Computed values

* cubic CdZnIn4O8 in F-43m: HSE06@PBE computed minimum direct band gap 2.710 eV
* triclinic LiHZnP2O7 in P-1: HSE06@PBE computed minimum direct band gap 6.486 eV
* orthorhombic Ga3PAsSb in Imm2, on the lattice of Al3PAsSb: WC computed minimum direct band gap 0.148 eV
* HfS2, nanosheet, +0.75% uniaxial strain in its plane, at right angles to a shortest lattice vector: hybrid DFT (HSE06) computed minimum direct band gap 2.924 eV
* hexagonal Rb3Cl2Br in P-6m2: GW (G0W0@LDA) computed minimum direct band gap 6.802 eV
* rhombohedral MgZnSe2 in R3m, -0.75% biaxial strain in the (0001) plane: PW91 computed minimum direct band gap 1.799 eV
* trigonal Cd2SeTe in P3m1: DFT (LDA) (remark: doubtful: the gap is so narrow that the bands may be crossed or inverted) computed minimum direct band gap 0.032 eV
* monoclinic HfSnS4 in P2/m, +3% biaxial strain in the (100) plane: hybrid DFT (HSE06) computed minimum direct band gap 0.807 eV
* InGaSSe, nanosheet, -0.75% biaxial strain in its plane: HSE06@PBE computed minimum direct band gap 2.201 eV
* AlSb: DFT (PBE) computed minimum direct band gap 1.305 eV [measured: smallest direct gap 2.22 eV (300 K)]
* monoclinic Sn4S5Se3 in Cm, at 4 GPa: PBE+D3(BJ) computed minimum direct band gap 0.543 eV [measured: SnS1.25Se0.75 (alloy, P-3m1) at ambient pressure: optical gap 1.71 eV (300 K, piezoreflectance)]
* orthorhombic Ta3SbO10 in Pmm2, +2.4% uniaxial strain along [001]: HSE06@PBE computed minimum direct band gap 3.318 eV
* triclinic Na4SiO4 in P-1, -3% uniaxial strain along [010], other dimensions held: DFT (PBEsol) computed minimum direct band gap 3.301 eV
* rhombohedral YSc2In2N5 in R3m: DFT (PBE) computed minimum direct band gap 1.747 eV
* hexagonal Li6PBi in P-6m2, +0.75% biaxial strain in the (0001) plane: GW (G0W0@PBE) computed minimum direct band gap 1.782 eV
* trigonal Mg4GeSiO8 in P3m1: HSE06@PBE computed minimum direct band gap 5.913 eV